First-principles data

compound & space group & case & method & remark & result & measured \\
\hline
tetragonal O$_3$W & P4/nmm, #129 & - & DFT (PBEsol) & - & v$_t$ (polycrystal) 3.806 km s⁻¹; elastic Debye temperature θ$_D$ 524.2 K & O3W (phase not stated): Debye temperature 380 K (1 to 55 K, calorimetric, heat capacity) \\
MgGeP2 & I-42d & V substituting for Mg, 1 in 8 & hybrid DFT (HSE06) & - & calculated maximum bandgap in the neighbourhood of the Fermi energy 1.126 eV; calculated energy gap between occupied and unoccupied states 0.000 eV; total spin magnetic moment of the cell 3 Bohr magnetons; maximum spin magnetic moment on a single atom 2.466 Bohr magnetons & undoped MgGeP2 (sphalerite, F-43m): band gap 2.0 eV \\
tetragonal AgAl$_5$Ti$_4$ & P4/mmm, #123 & - & hybrid DFT (HSE06) & - & D(E) averaged from about 0.2 eV below to about 0.2 eV above E$_F$ 0.481 states/eV per atom & - \\
L12 MnNi3 & Pm-3m & Mo substituting for Ni, 16.7% Mo & optPBE-vdW & doubtful: the average over energy may be far from the value at the Fermi level itself, and can even change the other way & D(E) averaged from about 0.4 eV below to about 0.4 eV above E$_F$ 0.998 states/eV per atom; near-E$_F$ spin polarization -11.00 % & - \\
ZrTi2Te6 & P-31m & - & rev-vdW-DF2 & - & formation energy from the elements -0.78 eV atom⁻¹ & - \\
tetragonal Bi$_2$Cs$_2$MgSr & P$\bar{4}$m2, #115 & neutral strontium antisite on the cesium site, 24-atom supercell & DFT-LDA & doubtful & calculated maximum bandgap in the neighbourhood of the Fermi energy 0.245 eV & - \\
M-YTaO4 & C2/c & Mo substituting for Y, 1 in 8 & r2SCANh & - & calculated maximum bandgap in the neighbourhood of the Fermi energy 3.003 eV; calculated energy gap between occupied and unoccupied states 3.003 eV; total spin magnetic moment of the cell 3 Bohr magnetons; maximum spin magnetic moment on a single atom 1.954 Bohr magnetons & undoped YTaO4 (C2/c): band gap 5.0 eV (transmittance) \\
hexagonal Mg$_{15}$Sc & P$\bar{6}$m2, #187 & - & DFT (r2SCAN) & - & D(E) averaged from about 0.4 eV below to about 0.4 eV above E$_F$ 0.458 states/eV per atom & - \\
orthorhombic Ge$_4$La$_2$PdRh & Amm2, #38 & - & hybrid DFT (HSE06) & - & calculated VBM–CBM gap 0.00 eV & - \\
monoclinic Sb$_2$Sc$_3$Te & C2/m, #12 & (010) surface, t$_{film}$ = 12.3 Å & r2SCAN+SOC & - & vacuum work function 4.00 eV & - \\
tetragonal ordered In$_{0.8}$Al$_{0.2}$As & I$\bar{4}$, #82 & (100) surface, t$_{film}$ = 14.2 Å & N12-SX & - & calculated VBM–CBM gap 1.47 eV & - \\
V2WMoSi8 & P2/m & Nb substituting for V (site 2 of 2), 1 in 4 & BLYP & doubtful: it includes the strain energy of another functional's geometry & substitution energy -0.10 eV & - \\
orthorhombic AgSScSe$_2$Sr & Cmcm, #63 & (110) surface, t$_{film}$ = 3.8 Å & hybrid DFT (HSE06) & - & surface energy per unit area 0.58 J m-2 & - \\
full-Heusler Co$_2$MnSi & - & silver atom occupying a silicon lattice site, on 1 of 8 sublattice sites & BEEF-vdW & - & substitution energy 3.24 eV & - \\
tetragonal Ag$_2$MnS$_4$Si & I$\bar{4}$2m, #121 & - & hybrid DFT (HSE06) & - & bulk modulus B 61 GPa & - \\
MgMoF6 & C2/m & S substituting for F (site 1 of 2), 1 in 24 & r2SCAN+D3(BJ) & - & substitution energy 4.11 eV & - \\
tetragonal Br$_4$HgLi$_2$ & P$\bar{4}$2m, #111 & neutral bromine vacancy, 28-atom supercell & LAK & - & calculated maximum bandgap in the neighbourhood of the Fermi energy 1.517 eV; calculated energy gap between occupied and unoccupied states 0.813 eV & - \\
monoclinic ordered Hf$_{0.5}$Zr$_{0.5}$S$_{1.5}$Se$_{0.5}$ & C2/m, #12 & - & HSEsol & - & CBM effective mass 0.56 mₑ & - \\
monoclinic CoPtReV & P2/m, #10 & - & vdW-DF2 & - & D(E) averaged from about 0.4 eV below to about 0.4 eV above E$_F$ 0.834 states/eV per atom & - \\
Al6PAs3Sb2 & P3m1 & neutral Sb vacancy (site 1 of 2), 48-atom cell, from the pure elements & AM05 & doubtful: it includes the strain energy of another functional's geometry & E$_{form}$ 2.73 eV & - \\
rhombohedral AsLaNZn & R3m, #160 & (11$\bar{2}$0) surface, t$_{film}$ = 5.9 Å & DFT (r2SCAN) & - & D(E) averaged from about 0.2 eV below to about 0.2 eV above E$_F$ 0.824 states/eV per atom & - \\
tetragonal InMgNSc$_2$ & P4/mmm, #123 & neutral scandium vacancy, 30-atom supercell, elemental reference states & DFT (PBEsol) & - & E$_{form}$ 3.34 eV & - \\
Bi2CuO4 & P4/ncc & - & DFT (PBEsol) & not the ground state & formation energy from the elements -1.08 eV atom⁻¹ & - \\
monoclinic ordered Zr$_{0.5}$Ti$_{0.5}$Te$_{0.75}$SeS$_{0.25}$ & Pm, #6 & - & r2SCAN+D3(BJ) & - & mean atomic volume 25.5 Å^3/atom & - \\
alpha-Fe & - & (110) surface, t$_{film}$ = 7.9 Å & DFT (PBEsol) & - & mean nearest-neighbor separation 2.397 angstrom; slab thickness between the outermost nuclei 5.884 angstrom; smallest interatomic separation 2.397 angstrom & - \\
UTcC2 & Pnma & - & DFT (r2SCAN) & - & cell parameter a 5.589 angstrom; length of lattice vector b 3.155 angstrom; lattice constant c 11.01 angstrom & a = 5.4, b = 3.22, c = 10.9 Å (on the paper's own axes) \\
monoclinic C$_5$Ta$_6$ & C2/m, #12 & - & DFT (r2SCAN) & - & mass per unit volume 14.45 g/cm3; mean nearest-neighbor separation 2.155 angstrom; cell parameter a 5.445 angstrom; length of lattice vector b 9.443 angstrom; lattice constant c 5.439 angstrom; cell angle beta (conventional cell) 109.7 deg & - \\
trigonal ordered In$_{0.25}$Al$_{0.75}$As$_{0.75}$Sb$_{0.25}$ & P3m1, #156 & (11$\bar{2}$0) surface, t$_{film}$ = 10.4 Å & hybrid DFT (HSE06) & - & mean nearest-neighbor separation 2.489 angstrom; slab thickness between the outermost nuclei 9.194 angstrom; smallest interatomic separation 2.391 angstrom & - \\
orthorhombic Mg$_2$Pb$_3$Se$_2$Te$_3$ & Immm, #71 & - & hybrid DFT (HSE06) & - & formation energy from the elements -0.73 eV atom⁻¹ & - \\
tetragonal BaIr$_2$Sn$_2$ & P4/nmm, #129 & (100) surface, t$_{film}$ = 6.8 Å & DFT (r2SCAN) & - & surface energy per unit area 0.90 J m-2 & - \\
tetragonal CuIn$_2$Pd$_3$ & P4/mmm, #123 & (110) surface, t$_{film}$ = 6.9 Å & HSE12s & doubtful: it includes the strain energy of another functional's geometry & surface energy per unit area 0.93 J m-2 & - \\
tetragonal Ag$_4$Au$_4$Pt & I4/mmm, #139 & (100) surface, t$_{film}$ = 8.5 Å & DFT (r2SCAN) & - & D(E) averaged from about 0.2 eV below to about 0.2 eV above E$_F$ 0.284 states/eV per atom & - \\